DFT results

ZrGe2SiO8 (space group Pm) by r2SCAN → density ρ 5.539 g/cm3, avg. NN distance rNN 1.869 Å, unit cell dimension a 4.463 Å, lattice constant b 2.924 Å, c lattice constant 9.019 Å, β (conventional cell) 90.65 degrees
Al2 Ca1 Si2, film, in (11-20) orientation,, t ≈ 8 Å, outermost Ca atoms replaced with Sr by PBE → ionization potential (IP) 3.42 eV
monoclinic C5 Hf3 W3 (space group Cm, no. 8), neutral W monovacancy (site 2 of 2), 33-atom supercell by r²SCAN+SOC → DOS within ~0.4 eV of EF 0.298 states/eV per atom
rhombohedral ordered Ga0.6Al0.4Sb(11-20) surface (space group R3m, no. 160), film 4.4 angstroms in thickness by PBE → avg. NN distance rNN 2.641 Å, separation of the film's two opposite outermost atomic planes 2.789 Å, smallest interatomic separation 2.638 Å
rhombohedral C1 Ge1 Pb1 Sn1 (space group R3m, no. 160) by PBE+D3(BJ) → enthalpy of formation 0.83 eV per atom
monoclinic Cd1 Se3 Te3 Zn5 (space group Cm, no. 8) by PET-OMAD-S (machine-learned potential) → enthalpy of formation -0.51 eV per atom
monoclinic I2 O6 S1 (space group C2/c, no. 15), 2D form, layer number N = 1 by HSE06@PBE → ionization potential (IP) 8.27 eV
Ba (space group Im-3m) by LDA → volume 54.3 A^3/atom [experiment: volume = 63.44 Å³/atom (300 K, diffraction)]
pyrite-type HAlO2(001) surface, film 4.8 angstroms in thickness by PBE → electron affinity (EA) 2.42 eV
rhombohedral As1 Cl1 Ta1 (space group R3m, no. 160), 2D form, layer number N = 1 by PBE+D3(BJ) → avg. NN distance rNN 2.594 Å, vertical distance between the top and bottom atoms 3.839 Å, unit cell dimension a 3.104 Å
monoclinic yttrium orthotantalate (space group P2_1, no. 4) by PBEsol → volume 11.7 A^3/atom [experiment: YTaO4 (P2/c): volume = 12.25 Å³/atom (diffraction)]
CrB-type tantalum monoboride, neutral Ta monovacancy, Ta-rich case, periodic cell with 28 atoms by PBEsol → formation energy E_f 5.03 eV